crystal, space group, case, functional, remark, result, expt.
AlO₃V, "R32, rhombohedral", +0.5% (0001) biaxial strain, PBEsol, -, strain normal to the (0001) plane -0.428 %, -
InGaAsSb, P3m1, "+1.6% biaxial strain in the (10-10) plane, other dimensions held", LDA, -, "density of states within about 0.2 eV of the Fermi level 0.113 states/eV per atom; mean in-plane stress, positive in tension 2.003 GPa", -
hexagonal BaTiS3, P63/mmc, on the lattice of BaZrS3, PBEsol, -, mean distance to the nearest neighbour 2.640 Å; mean distance from the Ti site to its 6 nearest neighbours 2.453 Å, -
TiOCl, -, sheet, PBE, -, work function 5.17 eV, -
MnFe2Pt, P-6m2, -, MACE-MPA-0 (machine-learned potential), -, volume 12.7 Å³ per atom, -
C₂NbTi, "P4/mmm, tetragonal", -, PBEsol, -, density of states within about 0.2 eV of the Fermi level 0.324 states/eV per atom; mean Fermi velocity 6.219 10⁵ m/s, -
arsenic trichloride (AsCl₃), -, isolated sheet, PBE, -, hole mass (harmonic mean over directions) 3.179 m_e, -
C₅NbTa₂W₂, "C2/m, monoclinic", -0.75% axial strain in the [001] direction, r²SCAN, -, "density of states within about 0.2 eV of the Fermi level 0.384 states/eV per atom; energy relative to the unstrained cell 0.840 meV/atom; uniaxial stress, positive in tension -3.229 GPa", -
Hf₂O₆SnSr, "Pmm2, orthorhombic", -, PBE, -, bulk modulus 126 GPa, -
CdHf₂, "I4/mmm, tetragonal", -, PBE, -, energy of formation -0.08 eV per atom, -
Ag₂CuSn, "Pm, monoclinic", -1.2% (001) biaxial strain, PBEsol, -, "density of states within about 0.2 eV of the Fermi level 0.259 states/eV per atom; mean in-plane stress, positive in tension -1.202 GPa", -
Ag₃CsO₂, "P3̄m1, trigonal", "+1.6% (0001) biaxial strain, out-of-plane dimension fixed", PET-OMat-S (machine-learned potential), -, "energy relative to the unstrained cell 1.915 meV/atom; mean in-plane stress, positive in tension 0.651 GPa", -
CuNiO₄, -, "isolated sheet, under an in-plane biaxial strain of +2%", PBEsol, -, work function 7.56 eV, -
AlAsIn₂P₂, "P3m1, trigonal", -3% (0001) biaxial strain, GW (G₀W₀@PBE), -, calculated band gap 1.46 eV, -
BeF₄Sr, "Pmmn, orthorhombic", -, LAK, doubtful, hole mass (harmonic mean over directions) 4.464 m_e, -
cesium hexafluorosilicate (Cs₂SiF₆), "Fm3̄m, cubic", -, LDA, -, energy of formation -3.39 eV per atom, formation enthalpy = -2801 kJ/mol (298 K)
SnMoS3Se, P3m1, -, r²SCAN+rVV10, -, density of states within about 0.2 eV of the Fermi level 0.259 states/eV per atom, -
cubic perovskite rubidium zinc fluoride, "Pm3̄m, cubic", +1.5% (111) biaxial strain, PBE, -, static permittivity 10.4, -
HfSn3S8, -, "sheet, -1% biaxial strain in its plane", PBEsol, -, mean distance to the nearest neighbour 2.547 Å; height between the outermost atoms 2.983 Å; shortest distance from Hf to its first shell of neighbours 2.545 Å; longest distance from Hf to its first shell of neighbours 2.545 Å, -
Ru₃Si₂Y, "P6/mmm, hexagonal", -3% (0001) biaxial strain, PBEsol, -, volume 15.3 Å³ per atom, -
ordered InSe₀.₅S₀.₅, "P3̄m1, trigonal", -, PBE+D3(BJ), -, hole mass (harmonic mean over directions) 0.186 m_e; shear modulus (Hill average) 15.11 GPa; Young's modulus (Hill average) 38.52 GPa; elastic constant C11 67.65 GPa; elastic constant C12 22.26 GPa, -
hafnium oxide (HfO₂), "P4₂/nmc, tetragonal", "+1% [001] uniaxial strain, lateral dimensions fixed", RPBE, -, calculated smallest direct gap 4.960 eV, "unstrained HfO2 (monoclinic, P21/c): smallest direct gap = 5.61 eV (powder, 300 K, diffuse reflectance)"
niobium iron antimonide (NbFeSb), "F4̄3m, cubic", sheared by +6.75% between the [001] and [110] axes, PBEsol+U, -, lowest optical phonon at the zone centre (negative if imaginary) 204.4 cm⁻¹, -
PdNiSi4, R-3m, -, MACE-MPA-0 (machine-learned potential), doubtful: it relaxed to a cell whose proportions differ from the given one's by over 8%, lowest optical phonon at the zone centre (negative if imaginary) 30.75 cm⁻¹, -